Relaxed structures from a DFT study of interstitial N in Sc2O3 (Ia-3)

They can include metastable forms and reference structures, such as a clean host or a free molecule. Learned potentials proposed many of the starting structures, and made any amorphous part.

A periodic cell (NO48Sc32, atomic moments summing to 0.8 μB), relaxed in r2SCAN with forces of up to 0.14 eV/Å left:
81
Lattice="0 0 -9.8336 0 9.8336 0 9.8336 0 0" pbc="T T T"
Sc 4.873 0.014 -9.832
Sc 2.413 2.821 -9.828
Sc 9.759 4.907 -9.811
Sc 4.814 5.003 -9.828
Sc 7.337 7.05 -9.824
Sc 2.419 7.735 -9.824
N 6.297 3.676 -8.977
O 3.475 1.298 -8.878
O 1.35 6.205 -8.895
O 8.409 8.552 -8.907
O 8.96 1.29 -8.542
O 0.897 3.539 -8.538
O 5.817 6.379 -8.516
O 3.932 8.464 -8.535
O 6.174 0.964 -8.447
O 7.495 3.42 -8.447
O 3.604 3.983 -8.428
O 8.507 5.919 -8.416
O 1.263 8.886 -8.437
Sc 4.835 2.438 -7.682
Sc 9.802 7.387 -7.717
Sc 2.746 0.011 -7.369
Sc 7.704 0.013 -7.385
Sc 2.063 4.938 -7.361
Sc 7.001 5.043 -7.278
Sc 9.754 2.497 -7.031
Sc 4.865 7.421 -7.003
O 1.236 0.971 -6.313
O 3.583 5.881 -6.303
O 6.166 8.929 -6.301
O 3.927 1.411 -6.197
O 5.807 3.567 -6.217
O 8.524 4.067 -6.194
O 0.906 6.331 -6.192
O 8.853 8.461 -6.206
O 8.389 1.325 -5.867
O 1.353 3.646 -5.855
O 6.236 6.263 -5.783
O 3.475 8.576 -5.843
Sc 4.88 0.025 -4.906
Sc 9.79 0.026 -4.922
Sc 2.4 2.13 -4.912
Sc 7.342 2.85 -4.913
Sc 4.857 4.934 -4.903
Sc 9.807 4.936 -4.88
Sc 2.413 7.048 -4.905
Sc 7.343 7.759 -4.901
O 6.265 1.314 -3.983
O 3.467 3.646 -3.965
O 8.401 6.231 -3.96
O 1.341 8.567 -3.984
O 0.902 1.405 -3.636
O 8.866 3.534 -3.614
O 3.933 6.328 -3.615
O 5.809 8.466 -3.624
O 3.587 0.961 -3.523
O 6.158 3.995 -3.52
O 1.256 5.894 -3.495
O 8.503 8.916 -3.531
Sc 4.875 2.478 -2.797
Sc 9.786 7.39 -2.798
Sc 2.076 0.009 -2.466
Sc 6.975 0.006 -2.475
Sc 2.76 4.931 -2.454
Sc 7.682 4.924 -2.453
Sc 9.814 2.472 -2.115
Sc 4.881 7.399 -2.107
O 8.543 0.902 -1.427
O 1.248 3.996 -1.377
O 6.154 5.87 -1.374
O 3.593 8.909 -1.389
O 5.807 1.373 -1.314
O 3.934 3.557 -1.274
O 8.848 6.309 -1.275
O 0.927 8.428 -1.294
O 8.409 3.602 -0.999
O 1.38 1.294 -0.949
O 3.476 6.232 -0.936
O 6.271 8.562 -0.938
Sc 7.414 1.99 -0.068
Sc 9.83 9.812 -0.004
